Simulation summary

| Formula | Symmetry | System | experiment | Theory | Remark | Result |
|---|---|---|---|---|---|---|
| orthorhombic intermetallic Pd2InBi | Pmn21 | keeping the Pd2InSb lattice | - | GGA-PBEsol | - | electronic density of states near the Fermi level (within about 0.2 eV) 0.297 states/eV per atom |
| monoclinic tin lead silicide SnPb5Si2 | Cm | - | - | GGA-PBE | - | electronic density of states near the Fermi level (within about 0.2 eV) 0.252 states/eV per atom |
| NbSSe | - | 2D slab, biaxial in-plane strain ε = -1.5% | - | GGA-PBEsol | - | electronic density of states near the Fermi level (within about 0.2 eV) 0.871 states/eV per atom; E(ε) − E(0) 7.009 meV/atom; avg. in-plane σ2D (tension > 0) -2.203 N/m |
| cubic intermetallic TaNbCo4 | F-43m | +2% [001] uniaxial strain, lateral dimensions fixed | - | GGA-PBE | - | electronic density of states near the Fermi level (within about 0.2 eV) 1.547 states/eV per atom; spin polarization P close to the Fermi level -13.79 %; highest spin magnetic moment among all atomic sites 0.298 Bohr magnetons; E(ε) − E(0) 5.311 meV/atom; uniaxial stress (tension positive) 6.844 GPa |
| rhombohedral tin silicide SnSi7 | R3m | keeping the GeSi7 lattice | - | GGA-PBE | - | electronic density of states near the Fermi level (within about 0.2 eV) 0.095 states/eV per atom |
| rhombohedral Zn2SeTe | R-3m | - | - | GGA-PBEsol | - | electronic density of states near the Fermi level (within about 0.2 eV) 0.314 states/eV per atom; Fermi velocity averaged over the Fermi surface 6.305 10⁵ m/s |
| rhombohedral cobalt nickel germanide Co3NiGe4 | R3 | under biaxial strain of +1.6% in the (0001) plane, other dimensions fixed | - | r²SCAN | doubtful: the k-mesh, or the interpolation on it, may be too coarse | electronic density of states near the Fermi level (within about 0.2 eV) 0.429 states/eV per atom |
| RuS2 | P63/mmc | - | - | r²SCAN | - | electronic density of states near the Fermi level (within about 0.2 eV) 0.805 states/eV per atom |
| monoclinic platinum nickel silicide PtNi3Si4 | Pm | under biaxial strain of -1% in the (001) plane | - | GGA-PBE | - | electronic density of states near the Fermi level (within about 0.2 eV) 0.278 states/eV per atom |
| tetragonal intermetallic TiCo2Al2 | I4/mmm | under biaxial strain of +2% in the (001) plane, other dimensions fixed | - | GGA-PBE | - | electronic density of states near the Fermi level (within about 0.2 eV) 0.938 states/eV per atom; spin polarization P close to the Fermi level -23.80 %; highest spin magnetic moment among all atomic sites 1.380 Bohr magnetons; E(ε) − E(0) 8.858 meV/atom; average in-plane stress (tensile positive) 5.252 GPa |
| tetragonal tungsten titanium oxide WTiO4 | I-4m2 | under biaxial strain of -1.5% in the (001) plane | - | GGA-PBE | - | electronic density of states near the Fermi level (within about 0.2 eV) 0.299 states/eV per atom; E(ε) − E(0) 10.96 meV/atom; average in-plane stress (tensile positive) -11.01 GPa |
| hexagonal intermetallic AgAl4 | P-6m2 | under biaxial strain of +1% in the (11-20) plane | - | GGA-PBE | - | electronic density of states near the Fermi level (within about 0.2 eV) 0.366 states/eV per atom |
| InAlNSb | P3m1 | - | - | r²SCAN+SOC | - | electronic density of states near the Fermi level (within about 0.2 eV) 0.182 states/eV per atom |
| trigonal titanium niobium aluminum carbide TiNbAlC | P-3m1 | - | - | PW91 | - | electronic density of states near the Fermi level (within about 0.2 eV) 0.316 states/eV per atom |
| tetragonal intermetallic NiCo2Al6 | P4/mmm | under 4 GPa pressure | - | GGA-PBEsol | - | electronic density of states near the Fermi level (within about 0.2 eV) 0.493 states/eV per atom |
| tetragonal intermetallic TiCo2Al | P4/mmm | under biaxial strain of +2% in the (001) plane | unstrained TiCo2Al (Fm-3m): ordered moment = 0.35 μB (for Co) | GGA-PBE | - | electronic density of states near the Fermi level (within about 0.2 eV) 0.721 states/eV per atom; Fermi velocity averaged over the Fermi surface 2.685 10⁵ m/s; spin polarization P close to the Fermi level 0.89 %; highest spin magnetic moment among all atomic sites 0.102 Bohr magnetons; average in-plane stress (tensile positive) 4.385 GPa |